Simulation summary

According to r2SCAN+U, Cu5Cr2TiO8 [C2/m, monoclinic] has a computed minimum direct energy gap of 1.09 eV. At the DFT-r2SCAN level, the (011) face of CsK2NaGe2Si2 [Pnma, orthorhombic] shows a surface energy per unit area of 0.32 J/m2. According to r2SCAN+U+rVV10, Cr3Si4O12 [P-1, triclinic] has a modulus of rigidity of 32 GPa and an E-modulus of 83 GPa. According to r2SCAN+U, Ag3NiNbO5 [P-1, triclinic] has a mean atomic volume of 13.5 Å³/atom. According to DFT-r2SCAN, PbIn2S4 [Pnma] has a mass density of 5.93 g/cm^3, an energy relative to competing phases of -4 meV per atom and a cohesive energy of 3.52 eV/atom. In experiments on PbIn2S4 (monoclinic), the density is 5.5 g/cm³. According to DFT-r2SCAN, AgAlTi2O6 [C2/m, monoclinic] has a mean atomic volume of 10.9 Å³/atom. At the DFT-r2SCAN level, the (110) face of Ti12Mn12N5 [F-43m, cubic] shows a surface energy per unit area of 2.28 J/m2. At the r2SCAN+rVV10 level, MnSb2Se5 [P-1, triclinic] shows a mass density of 5.63 g/cm^3, an energy relative to competing phases of 25 meV per atom, a cohesive energy of 3.23 eV/atom and a density of states at the Fermi energy of 0.10 per eV per atom. At the DFT-r2SCAN level, PON [C2] shows an energy relative to competing phases of 221 meV per atom. According to DFT-r2SCAN, CaYMnFeC4 [Pmm2, orthorhombic] has a formation energy per atom of -0.20 eV/atom. According to r2SCAN+rVV10, CaAg2 [Imma] has a formation energy per atom of -0.26 eV/atom. In experiments on it, the formation enthalpy is -72.31 kJ/mol (KHg2 type, solution calorimetry). At the DFT-HSE06 level, Pb5SnO8 [P2/m, monoclinic] shows a computed minimum direct energy gap of 2.26 eV.